Simulation summary

[HSE06@PBE] ZnSiCS, (11-20) film, about 8 Å thick (on the ordered crystal's own axes), with Se for the outermost S: calculated direct gap E_g,dir = 1.701 eV
[PBE+D3(BJ)] Cd3SSeTe (P3m1) (remark: doubtful: the gap is so narrow that the bands may be crossed or inverted): calculated direct gap E_g,dir = 0.024 eV
[HSE06@PBE] Li2PdO2 (Immm), (010) surface, 3.8 Å film: calculated direct gap E_g,dir = 3.003 eV
[HSE06 hybrid DFT] wurtzite boron monophosphide, (10-10) surface, 8.3 Å film: calculated direct gap E_g,dir = 2.585 eV [expt.: BP (F-43m): smallest direct gap = 4.25 eV (film, photo- and electroreflectance)]
[RPBE] Pb2SnSe3 (P-3m1), (11-20) surface, 8.5 Å film: calculated direct gap E_g,dir = 0.935 eV [expt.: Pb2SnSe3 (alloy, Fm-3m): band gap = 0.1 eV (film, doped, 2 K, infrared Landau-level magneto-spectroscopy)]
[vdW-DF-cx] ordered InTe0.5Se0.5 (Cm), two-dimensional crystal, 2 layers: calculated direct gap E_g,dir = 0.988 eV
[HSE06 hybrid DFT] Sn2GeSe6 (C2/m), two-dimensional crystal, 2 layers: calculated direct gap E_g,dir = 0.874 eV
[DFT (PBE)] KMgAs (P63mc), (11-20) surface, 6.7 Å film: calculated direct gap E_g,dir = 0.716 eV
[DFT (PBEsol)] half-Heusler HfPtGe (F-43m): calculated direct gap E_g,dir = 1.316 eV
[HSE06@PBE] GaBP2 (R3m), (11-20) surface, 7.1 Å film: calculated direct gap E_g,dir = 1.844 eV
[HSE06@PBE] Cs2RbI3 (I4/mmm), (110) surface, 7.5 Å film: calculated direct gap E_g,dir = 4.856 eV
[HSE06 hybrid DFT] ordered In0.75Ga0.25Te0.5Se0.5 (Cm), two-dimensional crystal, 1 layer: calculated direct gap E_g,dir = 2.036 eV
[r²SCAN+D3(BJ)] gallium(III) nitride (GaN), (110) slab, about 10 Å thick, with Al for the outermost Ga: calculated direct gap E_g,dir = 2.359 eV
[LAK] ordered ZnSe0.5Te0.5 (P3m1): calculated direct gap E_g,dir = 1.433 eV [expt.: ZnSe0.5Te0.5 (alloy, F-43m): band gap = 2.3 eV]
[HSE06@PBE] 3R-WS2 (R3m), sheet, 2 layers: calculated direct gap E_g,dir = 2.389 eV [expt.: bulk WS2 (3R, R3m): smallest direct gap = 2.06 eV (77 K, A exciton transition energy, exciton binding not added)]
[PBE0@PBE] AlBAs2 (R3m), (11-20) surface, 9.2 Å film: calculated direct gap E_g,dir = 2.128 eV
[DFT-LDA] α-TeO2 (P41212), (001) surface, 9.3 Å film: calculated direct gap E_g,dir = 2.625 eV [expt.: bulk TeO2 (alpha-TeO2 (paratellurite), P41212): smallest direct gap = 3.79 eV (powder, diffuse reflectance spectroscopy)]
[DFT (PBEsol)] cinnabar cadmium(II) telluride (P3121), (10-10) surface, 9.1 Å film: calculated direct gap E_g,dir = 0.626 eV [expt.: bulk CdTe (F-43m): band gap = 1.49 eV (300 K)]
[HSE06 hybrid DFT] GeSb2SeTe3 (R3m), two-dimensional crystal, 1 layer: calculated direct gap E_g,dir = 0.725 eV
[HSE06 hybrid DFT] GeBi2Te4 (R3m): calculated direct gap E_g,dir = 0.481 eV [expt.: GeBi2Te4 (R-3m): band gap = 0.2 eV]
[HSE06 hybrid DFT] ZnInAlO4 (R3m), (11-20) surface, 4.9 Å film: calculated direct gap E_g,dir = 2.703 eV
[HSE06 hybrid DFT] calcium difluoride (CaF2) (Fm-3m), (111) surface, 12.5 Å film: calculated direct gap E_g,dir = 8.791 eV [expt.: bulk CaF2 (Fm-3m): smallest direct gap = 12.1 eV (far-UV reflectance)]
[PBE0@PBE] 1T-SnSSe, two-dimensional crystal, 1 layer: calculated direct gap E_g,dir = 2.833 eV
[PBE+D3(BJ)] Sb2SSeTe (R3m): calculated direct gap E_g,dir = 0.564 eV